[r²SCAN] monoclinic V16Ta5S40 in Pm: bulk elastic modulus = 39 GPa
[r2SCAN+rVV10] hexagonal gallium(III) sulfide (Ga2S3) in P6_3cm: bulk elastic modulus = 21 GPa; vs lab value: Ga2S3 (Cc): bulk modulus = 49 GPa (powder, high-pressure X-ray diffraction data of Lai et al.)
[r²SCAN] triclinic Ru2Ti15Ca15O48 in P1: bulk elastic modulus = 179 GPa
[r²SCAN] TaNi5 in Cmmm: bulk elastic modulus = 234 GPa
[r2SCAN+rVV10] SrNb2Se4 in Cmm2: bulk elastic modulus = 71 GPa
[r²SCAN] trigonal MnHgTeO6 in P-31c: bulk elastic modulus = 130 GPa
[r2SCAN+rVV10] tetragonal Al9Ir9Ba2 in P4/nmm: bulk elastic modulus = 73 GPa
[PBEsol] hexagonal Ga3Pd2La in P6/mmm: bulk elastic modulus = 117 GPa
[r²SCAN] trigonal InSi24As8 in P-3m1: bulk elastic modulus = 33 GPa
[r2SCAN+rVV10] ZnGe2I6 in Fdd2: bulk elastic modulus = 18 GPa
[r²SCAN] trigonal Hf12CsN15 in P-31m: bulk elastic modulus = 94 GPa
[r²SCAN] orthorhombic Al3Zr12N4 in Pmm2: bulk elastic modulus = 131 GPa